Simulation summary

| Compound | Symmetry | Case | observed | Theory | Result |
|---|---|---|---|---|---|
| orthorhombic indium vanadate | - | - | - | r2SCAN | ε_elec from r2SCAN 3.89 |
| hexagonal BaFN3 | P6_3/mmc | - | - | HSE06 | magnetization M 0.00 Bohr magnetons per atom |
| tetragonal Co4O12Si3 | I-42d | - | - | r2SCAN | density 4.84 g/cm³; energy above the lowest-energy combination of other phases 145 meV/atom; atomization energy per atom 5.51 eV atom⁻¹ |
| orthorhombic C4ReSc3 | Immm | - | - | r2SCAN | average volume per atom 11.6 Å³ per atom |
| tetragonal CrFe2LiO8Rh2 (1 0 1) | P4_32_12 | - | - | r2SCAN+U | surface energy 1.73 J/m^2 |
| orthorhombic HfOTi (1 3 0) | Cmmm | - | - | r2SCAN | surface energy 1.87 J/m^2 |
| monoclinic AsCd8I4P2Sb | C2 | - | - | HISS | calculated electronic band gap at the HISS level 2.11 eV; calculated Eg^dir − Eg (HISS) 0.00 eV |
| LiNi2Sn | Fm-3m | (110) surface, no spin | - | r2SCAN | WF 4.17 eV |
| hexagonal Au2Cu3La | P6/mmm | - | - | r2SCAN | density 11.21 g/cm³; energy above the lowest-energy combination of other phases 85 meV/atom; atomization energy per atom 4.09 eV atom⁻¹; density of states at the Fermi energy 0.50 per eV per atom |
| rhombohedral BeCu | R-3m | spin-orbit: if heavy | - | r2SCAN with the coupling to phonons | Sommerfeld constant from r2SCAN with any spin-orbit coupling correction included 2.02 mJ/(mol K²) |
| orthorhombic CrMoO4 | Cmmm | - | - | r2SCAN | ΔEf -2.25 eV atom⁻¹ |
| orthorhombic CrLu2O12Th3 | Cmme | - | - | r2SCAN | density 8.67 g/cm³; energy above the lowest-energy combination of other phases 6 meV/atom; atomization energy per atom 7.13 eV atom⁻¹ |
| Tm3O4F | R-3m | temperature: 300 | - | Boltzmann equation in r2SCAN | avg. lattice thermal conductivity (LTC) at 300 K with the r2SCAN meta-GGA 3.4 W m⁻¹ K⁻¹; lowest principal lattice thermal conductivity at 300 K from the phonon Boltzmann equation with r2SCAN force constants 2.59 W m⁻¹ K⁻¹; κL anisotropy (max/min) at 300 K from the r²SCAN phonon BTE 1.47; mean phonon Γ/ω (r2SCAN, 300 K) 3.6 %; coherence fraction κC/(κP + κC) at 300 K from r2SCAN BTE calculations 15.23 % |
| monoclinic Nb2Ti | P2_1/m | - | - | r2SCAN+rVV10 | bulk modulus 154 GPa |
| tetragonal Mg3NiO4 | I4/mmm | - | - | HSE06 | highest zone-centre vibrational wavenumber from HSE06, excluding the LO shift 628 cm⁻¹; integrated molar absorption coefficient of the strongest IR line at the HSE06 level 2318 km/mol per formula unit; ΣI_IR/V (all modes, HSE06) 63.95 km/mol per Å³; HSE06 intensity of the strongest IR band as a share of the total IR intensity 49 %; position of the strongest IR peak (HSE06) 407 cm⁻¹ |
| orthorhombic dimolybdenum boride | Cmcm | spin-orbit: if heavy | - | r2SCAN | α²F-weighted log-average phonon energy from r2SCAN, including any correction for SOC 28.2 meV; r2SCAN London penetration depth λL in the clean limit, including any SOC correction 43 nm; intrinsic coherence length ξ0 (r²SCAN, SOC-corrected where applicable) 1351 nm; λep⟨(ħω)²⟩ in r²SCAN, including any correction for spin–orbit coupling 465 meV² |
| rhombohedral Al2Rh2Ru2TiZr | R3m | - | - | HSE06 | magnetization M 0.00 Bohr magnetons per atom |
| orthorhombic lithium thiogallate | Pna2_1 | - | volume 20.01 Å³/atom (diffraction) | HSE06 | average volume per atom 20.1 Å³ per atom |
| tetragonal Fe3Pd | P4/mmm | - | - | PBEsol | e-ph-limited resistivity at 300 K, minimised over current direction 3.94 μΩ·cm; mean spin polarisation of the phonon-limited current 94 %; magnitude of the mean spin polarization P of the phonon-limited conductivity 94 %; largest phonon-limited transport spin polarisation along any direction 95 % |
| monoclinic GaS3Sc (1 0 0) | Cc | - | - | r2SCAN | surface energy 0.55 J/m^2 |
| cubic tantalum monoxide (1 1 1) | Pm-3m | - | - | r2SCAN | WF 4.45 eV |
| tetragonal As2BaLa2O5Ru2Sc2 | I4/mmm | - | - | linear response in r2SCAN | total EPC strength 0.75 |
| triclinic HgO5Ti2 | P-1 | - | - | r2SCANh | electronic part of the relative permittivity (εel) 3.81; minimum optical phonon frequency at q = 0 50 cm⁻¹; top of the phonon spectrum at Γ with the LO–TO correction applied 965 cm⁻¹ |
| tetragonal Al2O5S2Th2 | I4/mmm | - | - | r2SCAN | G 64 GPa; Young's modulus 164 GPa |